{"formula": "HfMoN2", "sg": "P-6m2", "case": "ε_biax = -0.8% in the (10-10) plane", "xc": "PBEsol", "volume [Å³ per atom]": 10.6}
{"formula": "CdZn2S2Se", "sg": "P3m1", "case": "+2.4% biaxial strain in the (0001) plane, other dimensions held", "xc": "HSE06@PBE", "calculated smallest direct gap [eV]": 1.598}
{"formula": "Ga7Sb6As", "sg": "R3m", "xc": "MS2", "density of states within about 0.4 eV of the Fermi level [states/eV per atom]": 0.036}
{"formula": "ordered Ta0.25Nb0.75N", "sg": "Pmm2", "case": "+3% [010] uniaxial strain", "xc": "LDA", "calculated smallest direct gap [eV]": 0.371}
{"formula": "zinc-blende GeC", "sg": "F-43m", "case": "-2% biaxial strain in the (001) plane", "xc": "PBEsol", "remark": "without LO-TO splitting", "top optical phonon [cm⁻¹]": 682}
{"formula": "AlCNi3", "sg": "Pm-3m", "case": "-0.75% biaxial strain in the (001) plane", "xc": "PBE", "volume [Å³ per atom]": 10.6}
{"formula": "cotunnite-type stannous chloride", "case": "(100) biaxial strain, ε∥ = +4.5%, ε⊥ = 0", "xc": "HSE06@PBE", "calculated band gap [eV]": 3.86, "lab value": "unstrained SnCl2 (Pnma): band gap = 3.9 eV"}
{"formula": "KCaBi", "sg": "P4/nmm", "xc": "PBEsol", "energy of formation [eV per atom]": -0.71}
{"formula": "GeBi2Te4", "case": "sheet", "xc": "HSE06@PBE", "remark": "doubtful", "electron affinity [eV]": 4.56}
{"formula": "Cd2ZnS3", "sg": "P3m1", "xc": "LDA", "calculated smallest direct gap [eV]": 1.020}
{"formula": "marcasite-type iron diselenide", "case": "(010) biaxial strain, ε∥ = +2%, ε⊥ = 0", "xc": "B3LYP", "calculated smallest direct gap [eV]": 2.388}
{"formula": "ordered Si1.5Ge0.5C", "sg": "P63mc", "xc": "r2SCAN", "calculated band gap [eV]": 0.00}
{"formula": "Na2KS3", "sg": "Amm2", "xc": "GLLB-SC", "calculated band gap [eV]": 2.66}
{"formula": "Lu2Si2O7 (lutetium pyrosilicate)", "sg": "Fd-3m", "xc": "MACE-MPA-0 (machine-learned potential)", "volume [Å³ per atom]": 9.9, "lab value": "Lu2Si2O7 (C2/m): volume = 12.51 Å³/atom (293 K, diffraction)"}
{"formula": "La6PbSn", "sg": "P4/mmm", "xc": "SevenNet-l3i5 (machine-learned potential)", "volume [Å³ per atom]": 32.4}
{"formula": "4H-silicon carbide", "case": "+1.2% shear deformation between [11-20] and [1-100]", "xc": "HSE06@PBE", "calculated band gap [eV]": 3.10, "lab value": "unstrained SiC (4H, P63mc): band gap = 3.28 eV"}